Task: estimate the DFT (r2SCAN) result for Zr$_5$Ge$_3$ (P6$_3$/mcm).
Answer: volume per atom 19.8 A^3/atom

Task: estimate the SevenNet-l3i5 (machine-learned potential) result for Cu$_9$Se$_8$ (Fm$\bar{3}$m).
Answer: longitudinal wave speed c$_L$ in a polycrystal 3.338 km/s, S-wave velocity of the polycrystalline material 1.089 km/s and θ$_D$^el 137.5 K

Q: What does vdW-DF-C09 give for RbIrSbO$_6$ (P312) (applied [11$\bar{2}$0]–[0001] shear of +3.6%)?
A: The density of states within about 0.2 eV of the Fermi energy is 0.692 states/eV per atom, the spin polarization near E$_F$ is 34.20 % and the maximum local spin moment is 0.661 μ_B.

Q: What does DFT (r2SCAN) give for RuZn$_7$ (Fm$\bar{3}$m) (uniaxial strain ∥ [001]: +1%)?
A: The theoretical energy band gap is 0.00 eV.

Task: estimate the rev-vdW-DF2 result for Zr6FeBi2 (P-62m) (remark: doubtful: it includes the strain energy of another functional's geometry).
Answer: E$_{form}$ -0.36 eV/atom

Q: What does DFT (r2SCAN) give for TiCo$_4$Ge$_3$ (I4/mmm)?
A: The S-wave velocity of the polycrystalline material is 2.487 km/s and the θ$_D$^el is 362.6 K.

Q: What does v2-sregTM give for Co$_4$CuAl$_5$ (R$\bar{3}$m) ((0001) biaxial strain, ε = +3%)?
A: The density of states within about 0.2 eV of the Fermi energy is 0.628 states/eV per atom.

Q: What does hybrid DFT (HSE06) give for Fr$_2$HfF$_6$ (P$\bar{3}$m1)?
A: The volume per atom is 21.4 A^3/atom.

Task: estimate the DFT (r2SCAN) result for LaZnGa (C2/m).
Answer: volume per atom 22.5 A^3/atom

Q: What does rVV10 give for C$_{10}$H$_9$NO$_2$ (P2$_1$) (at 1 GPa)?
A: The theoretical energy band gap is 2.58 eV.

Task: estimate the HSE06+D3 result for C$_6$F$_6$ (P2$_1$/c).
Answer: volume per atom 12.4 A^3/atom
In experiments on C6F6 (I41/a), the volume is 12.62 Å³/atom (125 K, diffraction).

Q: What does PET-MAD-S 1.6 (machine-learned potential) give for MgCu$_2$GeSe$_4$ (I$\bar{4}$2m)?
A: The lowest zone-center optical phonon frequency (negative if imaginary) is 57.72 cm⁻¹.

Task: estimate the DFT (PBEsol) result for Ta$_6$TiV$_3$Ag$_2$ (I4mm).
Answer: E$_{form}$ 0.16 eV/atom

Q: What does DFT (PBEsol) give for WCo$_4$Pd$_4$ (Cm)?
A: The total magnetic moment per atom is 0.59 μB per atom.

Q: What does mBJ give for Rb$_2$MoOCl$_5$ (I4mm) ((110) biaxial strain, ε = +2%)?
A: The maximum local spin moment is 0.942 μ_B.

Q: What does DFT (LDA) give for BaCrS$_2$ (P4/nmm) ((001) biaxial strain, ε = +3%)?
A: The ΔE vs. the undeformed cell is 17.78 meV/atom and the average in-plane stress (σ$_{xx}$ + σ$_{yy}$)/2 (tensile > 0) is 4.437 GPa.